Calculated properties

LDA run on Bh-ordered CoPt, under 6 GPa finished: density of states within about 0.2 eV of the Fermi energy = 0.994 states/eV per atom, mean Fermi speed = 3.650 10⁵ m/s, spin polarization ratio near the Fermi energy = -62.17 %, largest atomic spin magnetic moment = 1.837 μ_B [experiment: CoPt (P4/mmm): ordered moment 1.7 μB (for Co, on a powder)]
PET-OMAD-S (machine-learned potential) run on indium monobismuthide (InBi) (Pmmn), (001) plane strained biaxially by -1% (remark: without LO-TO splitting) finished: highest phonon wavenumber at q = 0 (without LO–TO splitting) = 127 cm^-1
LDA run on HfMn2O9Sr3 (P4mm), (001) plane strained biaxially by -2.25% finished: net spin moment = 0.0 μ_B/atom
r2SCAN run on Au5Rb (P6/mmm) finished: density of states within about 0.2 eV of the Fermi energy = 0.213 states/eV per atom
PBEsol run on BSc3Sn (Pm-3m), -1% [111] uniaxial strain finished: E_strain = 1.010 meV atom⁻¹, uniaxial stress (tension positive) = -1.555 GPa
PBE run on HfSi2Zr (P21/m), (001) plane strained biaxially by +1% finished: a = 5.339 Å, lattice parameter b = 3.838 Å, c lattice constant = 6.905 Å, ρ = 7.649 g/cm³, mean nearest-neighbour (NN) spacing = 2.616 Å, d_min(Zr–first shell) = 2.733 Å
PBE run on AlGaPSb (R3m) finished: lowest ω_opt(Γ) (< 0 if imaginary) = 69.94 cm^-1
PBE+D4 run on BrINa6O2 (P4/mmm), (100) biaxial strain, ε∥ = +1%, ε⊥ = 0 finished: electron effective mass m* = 0.28 mₑ
PBEsol run on CdPbSe2 (Pmn21) (remark: doubtful: it includes the strain energy of another functional's geometry) finished: formation energy per atom = -0.5 eV per atom
vdW-DF-C09 run on FeLa2O6Sc (P4/mmm) finished: density of states within about 0.2 eV of the Fermi energy = 0.397 states/eV per atom, spin polarization ratio near the Fermi energy = -77.59 %
MACE-MPA-0 (machine-learned potential) run on InAlGa2Se6 (Cm) (remark: without LO-TO splitting) finished: highest phonon wavenumber at q = 0 (without LO–TO splitting) = 261 cm^-1
PBEsol run on CdMg2S4Zn (P3m1) finished: c13 = 44.60 GPa, c33 = 102.7 GPa, c44 = 16.98 GPa, νH = 0.357, longitudinal wave velocity of the polycrystalline aggregate = 5.193 km/s, transverse elastic wave velocity in the polycrystal = 2.451 km/s
r2SCAN run on CNRu2Ti4 (P-3m1), lattice fixed to that of Ti4Mo2CN finished: mean nearest-neighbour (NN) spacing = 2.292 Å, average Ru-site bond length (12 nearest neighbors) = 2.887 Å
r2SCAN run on galena (lead monosulfide), uniaxially strained by +2.4% along [001], zero transverse strain finished: E_strain = 6.110 meV atom⁻¹, uniaxial stress (tension positive) = 2.979 GPa
Stillinger-Weber (force field) run on HgSe4Zn3 (P3m1) finished: polycrystalline shear modulus in the Voigt-Reuss-Hill approximation = 25.21 GPa, VRH-averaged elastic modulus E = 66.56 GPa, c11 = 104.3 GPa, c12 = 47.43 GPa, c13 = 40.06 GPa, c33 = 92.69 GPa
MACE-MPA-0 (machine-learned potential) run on As2CaPd2 (I4/mmm) finished: cell volume per atom = 19 Å³/atom